Calculated properties

hcp cobalt metal in P63/mmc, no. 194 by CHGNet 0.3.0 (machine-learned potential) -> atomic volume 10.9 Å^3/atom [observed: volume = 11.07 Å³/atom (diffraction)]
tetrataenite (NiFe), +2% biaxial strain in the (001) plane by SevenNet-l3i5 (machine-learned potential) -> atomic volume 11.4 Å^3/atom [observed: unstrained NiFe (P4/mmm): volume = 11.49 Å³/atom (diffraction)]
ZrGa8 in I4/mmm, no. 139 by PET-OMAD-S (machine-learned potential) -> atomic volume 17.2 Å^3/atom
berlinite AlPO4 in P3221 by SevenNet-l3i5 (machine-learned potential) -> atomic volume 13.8 Å^3/atom [observed: volume = 12.88 Å³/atom (298 K, diffraction)]
SnSi3C2Ge2 in Pmm2, no. 25 by GFN1-xTB (tight binding) -> atomic volume 16.5 Å^3/atom
CdZn3O4 in P3m1, no. 156 by DFT (PBEsol) -> atomic volume 12.8 Å^3/atom
FeNi2 in I4/mmm, no. 139 by DFT (PBEsol) -> atomic volume 10.6 Å^3/atom
Ni4GeSi3 in Pm, no. 6, at 16 GPa by PET-OMat-S (machine-learned potential) (remark: doubtful: it relaxed to a cell whose proportions differ from the given one's by over 8%) -> atomic volume 11.5 Å^3/atom